crystal & symmetry & system & measured & theory & remark & result \\
\hline
Al₂SeS & P2₁/m & - & - & r²SCANh & - & calculated Eg^dir 2.794 eV \\
In₂BNAs₂ & Imm2 & - & - & SevenNet-l3i5 (machine-learned potential) & - & volume per atom 19.0 Å^3/atom \\
CsCl-type SrSe & - & - & SrSe (Fm-3m): volume 30.23 Å³/atom (diffraction) & WC & - & volume per atom 26.6 Å^3/atom \\
SrMoPO2 & P4/mmm & at 12 GPa & - & PET-MAD-S 1.6 (machine-learned potential) & - & volume per atom 14.6 Å^3/atom \\
NaHSe & P2₁/m & - & - & TASK & - & effective mass of electrons 0.72 m_e \\
InAlPAs & P3m1 & - & - & SCAN & - & volume per atom 24.1 Å^3/atom \\
AgTl₅ & P4/mmm & - & - & DFT-PBEsol & - & calculated density 11.90 g/cm³; ⟨dNN⟩ 3.233 Å; unit cell dimension a 3.425 Å; average distance from the Tl site to its 12 nearest neighbors 3.381 Å \\
Ba₅YN₆ & C2/m & - & - & DFT-PBEsol & doubtful & unit cell dimension a 6.747 Å; lattice parameter b 11.41 Å; c 6.769 Å; ∠(a, c) of the conventional cell 112.1 degrees \\